Computed values

Compound  Symmetry  Case  Method  Result  expt.
CoCuV6  Pm-3, cubic  -  SevenNet-l3i5 (machine-learned potential)  volume 12.7 Å³/atom  -
SrHfP2O8  P-3  -  DFT-PBEsol  volume 13.8 Å³/atom  -
thortveitite (O7Sc2Si2)  -  -  LAK  volume 11.7 Å³/atom  volume = 11.47 Å³/atom (diffraction)
Se2Sn3Te  P2/m, monoclinic  lattice fixed to that of Ge3Se2Te  LAK  theoretical band gap 0.00 eV  -
GdP2Pd2  I4/mmm, tetragonal  lattice fixed to that of GdNi2P2  DFT-PBEsol  density of states within about 0.2 eV of the Fermi level 0.285 states/eV per atom; spin polarisation near the Fermi level -6.33 %; largest spin moment on one atom 6.722 μB  -
BaCdSr2Te4  P2/m, monoclinic  -  MACE-MPA-0 (machine-learned potential)  volume 37.4 Å³/atom  -
CaLi4Sr5  P4/mmm, tetragonal  -  PET-OMat-S (machine-learned potential)  volume 40.1 Å³/atom  -
CoGe2Ni3Si2  Pm, monoclinic  -  DFT-r2SCAN  formation energy -0.34 eV/atom  -